First-principles data

As measured, ScS (Fm-3m) has a formation enthalpy of -413 kJ/mol (powder, 298 K, mass-loss Knudsen effusion). scandium monosulfide [No. 194] was studied in PET-MAD-S 1.6 (machine-learned potential), where its ΔHf equals -2.14 eV atom⁻¹.

The (100) surface of In2TiO3 [Pnma] (12.0 Å film) was studied in r2SCAN, where its E_vac − E_CBM equals 3.29 eV.

Cl substituting for O in Fr2NiO2 [I4/mmm] (1 in 10) was studied in sX-LDA, where its calculated gap between the highest occupied and lowest unoccupied levels equals 1.865 eV, its net spin magnetic moment per cell equals 9.001 μB and its max. atomic spin moment ms equals 1.655 μB.

A neutral Sc vacancy (next to 6 Br) in Sc7NiBr12 [R-3] (40-atom cell) was studied in PBEsol, where its calculated width of the largest electronic gap close to EF equals 0.415 eV and its calculated gap between the highest occupied and lowest unoccupied levels equals 0.000 eV.

A neutral Te vacancy in Ga4TeSe3 [Pmn21] (32-atom cell, from the pure elements) was studied in LDA (remark: doubtful: it includes the strain energy of another functional's geometry), where its formation enthalpy equals 2.66 eV.

Within r²SCAN+D3(BJ), S substituting for Te (site 3 of 3) in In2Sb2Se3Te3 [P1] (1 in 9) (remark: doubtful: the cells may differ in a second way, such as a distortion that only some of them made, so their differences needn't come from the stated change) is found to have a cell length a of 4.145 angstrom, a unit-cell edge length b of 7.160 angstrom, a cell parameter along the c axis of 10.22 angstrom, a mean dopant–neighbour distance over the 3 closest atoms of 2.659 angstrom and a relative change in mean atomic volume of 1.298 %.

FeSb2O6 [P42/mnm] was studied in N12, where its net magnetic moment μ equals 0.46 μB/atom.

A (001)-oriented surface of MgHf5Ir6 [No. 71] (film 13.0 angstroms in thickness) was studied in r2SCAN (remark: doubtful), where its density of electronic states g(E) within roughly 0.2 eV on either side of the Fermi level equals 0.657 states/eV per atom.

The (001) surface of β-BiFeO3 [Pnma] (10.7 Å film) was studied in HSE06 (remark: not the ground state; doubtful), where its E_vac − E_CBM equals 3.24 eV.

The (010) surface of In5NP2As2 [Cm] (6.1 Å film) was studied in HSE06, where its E_vac − E_CBM equals 4.02 eV.

Within HISS, a (001)-oriented surface of CaIrGa4 [No. 51] (film 6.9 angstroms in thickness) (remark: doubtful: it includes the strain energy of another functional's geometry) is found to have a γ_surf of 1.18 J m⁻².

Within PBEsol+DMFT, FePt4Pd [No. 123] is found to have a largest local d moment surviving at long times in the paramagnet of 2.607 μB and a largest equal-time local magnetic moment of any d shell of 2.837 μB.